Calculations on Ba$_2$PtCu$_2$ in Immm with DFT-r2SCAN yield a shear modulus of 19 GPa and a Young's modulus of 51 GPa.

Calculations on alacranite (As$_8$S$_9$) with DFT-r2SCAN yield an electronic permittivity by r2SCAN of 5.88.

Calculations on Sr6Yb2As2Te5 in R-3m with r²SCAN+rVV10 yield an energy of formation of -1.8 eV/atom.

Calculations on a (10$\bar{1}$1)-oriented surface of Pd$_3$AuBi$_2$Sb$_6$ in R$\bar{3}$ (alternative termination) with DFT-r2SCAN yield a surface energy of 0.6 J/m2.

Calculations on Ni$_7$ZnP$_2$ in I4/mmm with DFT-r2SCAN yield a shear modulus of 83 GPa and a Young's modulus of 218 GPa.

With the study of a defect (r²SCAN+rVV10, against HSE06's band edges), we obtain for Ca replacing K in Cs$_3$KAu$_2$Br$_2$ in P4/mmm a defect's formation energy in mid-gap, under the growth that favours it of 0.10 eV.

Calculations on O vacancy in hexagonal La2O3 in P-3m1 with the study of a defect in DD-RSH-CAM (on r²SCAN's structures) yield an anion vacancy's donor level below the conduction-band bottom, by DD-RSH-CAM of 1.21 eV and a defect's deepest level by DD-RSH-CAM, from the nearer band edge of 1.83 eV.

Calculations on a (111)-oriented surface of PbZrO$_4$ in P2/c with DFT-r2SCAN yield a surface energy of 1.1 J/m2.

With DFT-r2SCAN, we obtain for Ba$_2$(SO$_4$)$_2$·H$_2$O in P3$_1$21 an energy of formation of -2.1 eV/atom.

With r²SCAN+D4, we obtain for 1T-molybdenum disulfide in P$\bar{3}$m1 an energy of formation of -0.7 eV/atom. In the lab, MoS2 (P63/mmc) shows a formation enthalpy of -275 kJ/mol (298 K).

With RPBE, we obtain for a (100)-oriented surface of iridium diselenide in Pa$\bar{3}$ an adsorption energy of H by RPBE of -0.51 eV.

With DFT-HSE06, we obtain for Cu$_3$ScS$_3$ in R$\bar{3}$ a theoretical least direct gap of 2.21 eV. Experiment gives Cu3ScS3 (trigonal, P-3) a band gap of 1.86 eV (thermal gap from conductivity).

Calculations on HfTaGaB$_3$ in Cmcm with DFT-r2SCAN yield a density of 11.40 g/cm³, an energy above competing phases of 97 meV/atom, a cohesive energy of 6.69 eV/atom and a states at Fermi level of 0.20 per eV per atom.

With r²SCAN+rVV10, we obtain for Cs$_2$SnWN$_4$ in Imm2 a density of 5.05 g/cm³ and a cohesive energy of 4.24 eV/atom.

With DFT-r2SCAN, we obtain for LaBiW$_2$O$_9$ in C2/c an energy of formation of -2.5 eV/atom.

With DFT-r2SCAN, we obtain for a (110)-oriented surface of Pb$_2$ZrO$_4$ in P4$_2$/mbc an ionization energy of 4.8 eV.

With rev-vdW-DF2, we obtain for LiSbO3 in R-3 a theoretical band gap of 2.9 eV.

With DFT-r2SCAN, we obtain for a (102)-oriented surface of PtCu in P4/mmm a surface energy of 1.9 J/m2.

Calculations on Li$_3$Ga$_2$O$_3$(BO$_3$) in Cmc2$_1$ with r²SCAN+rVV10 yield a volume of 10 Å³/atom.

With r²SCAN+U, we obtain for CeCoO$_4$ in I4$_1$/a a bulk modulus of 165 GPa.

With r²SCAN+rVV10, we obtain for TcCd$_7$As$_{16}$ in I222 a density of 5.90 g/cm³, an energy above competing phases of 125 meV/atom and a cohesive energy of 2.73 eV/atom.

Calculations on BiRuSe in P2$_1$/c with DFT-HSE06 yield a theoretical least direct gap of 1.01 eV and a theoretical band gap with spin-orbit coupling of 0.80 eV.

With r²SCAN+rVV10, we obtain for Pb$_2$TaF$_9$ in P2$_1$3 a theoretical band gap of 4.5 eV.

Calculations on InMoAs$_{22}$Te$_{12}$Se$_{24}$ in P1 with r²SCAN+rVV10 yield a net moment of 0.0 μB/atom.

Calculations on FeCo$_3$B$_4$ in Pm with DFT-r2SCAN yield a shear modulus of 157 GPa and a Young's modulus of 399 GPa.

Calculations on zirconium diphosphide in C2/m with DFT-r2SCAN yield a volume of 18 Å³/atom. Measurements on ZrP2 (Pnma) find a volume of 16.69 Å³/atom (diffraction).

With r²SCAN+rVV10, we obtain for LiVMoO$_6$ in C2/m a net moment of 0.0 μB/atom.

With r²SCAN+rVV10, we obtain for CsSc12Te15 in P-62m a bulk modulus of 28 GPa.

With DFT-PBEsol, we obtain for TiGe in Pnma a bulk modulus of 139 GPa.

Calculations on a (123)-oriented surface of YZr$_2$VO$_8$ in I$\bar{4}$ with DFT-r2SCAN yield a surface energy of 1.3 J/m2.

Calculations on VK2RbO4(0 1 1) in Pnma, #62 with DFT-r2SCAN yield a surface energy of 0.4 J/m2.

Calculations on ScZr3C3 in C2/m with r²SCAN+rVV10 yield a volume of 15 Å³/atom.